Calculated properties

formula, symmetry, system, theory, result, experiment
CoAu3Al4, P-3m1, -, r²SCAN, density 9.213 g/cm³; mean distance to the nearest neighbour 2.521 Å; lattice constant a 3.869 Å; lattice constant c 10.54 Å; mean distance from the Al site to its first shell of neighbours 2.669 Å, -
IrSn2, Fm-3m, -, LDA (VWN), density of states within about 0.2 eV of the Fermi level 0.465 states/eV per atom; mean Fermi velocity 7.220 10⁵ m/s, -
IFCl2, P-1, -, vdW-DF-C09, volume 24.2 Å³/atom, -
Cu2CdSiSe4, Pmn21, -, vdW-DF, hole mass (harmonic mean over directions) 0.336 m_e, -
Zr5In2C3, R-3m, -, r²SCAN, density 6.908 g/cm³; mean distance to the nearest neighbour 2.470 Å; lattice constant a 3.363 Å; lattice constant c 53.15 Å; mean distance from the In site to its 12 nearest neighbours 3.274 Å, -
V2MoSe6, P-1, ordered P-1 structure, rVV10, volume 21.1 Å³/atom, -
In5Ga2PSb6, R3m, "biaxially strained by +2% in the (0001) plane, cell otherwise fixed", AM05, calculated band gap 0.00 eV, -
Ag3P11, Cm, -1.5% biaxial strain in the (001) plane, r²SCAN, volume 20.1 Å³/atom, unstrained Ag3P11 (Cm): volume 20.31 Å³/atom (diffraction)
Al2NAs, R-3m, -, GGA-PBEsol, volume 15.3 Å³/atom, -
MoAu7, P-6m2, -, GGA-PBEsol, elastic constant C33 287.6 GPa; elastic constant C44 41.33 GPa; Poisson's ratio (Hill average) 0.401; longitudinal speed of sound in a polycrystal 3.615 km/s; transverse speed of sound in a polycrystal 1.470 km/s; elastic Debye temperature 193.4 K, -
Ir3CuAl4, I4/mmm, "I4/mmm site ordering, fraction of unlike pairs = 42%", r²SCAN, density of states within about 0.4 eV of the Fermi level 0.249 states/eV per atom; energy relative to the P4/mmm order 4.816 meV/atom, -
ordered Sr0.5Ca0.5P2, C2, -, HSE, formation energy -0.65 eV/atom, -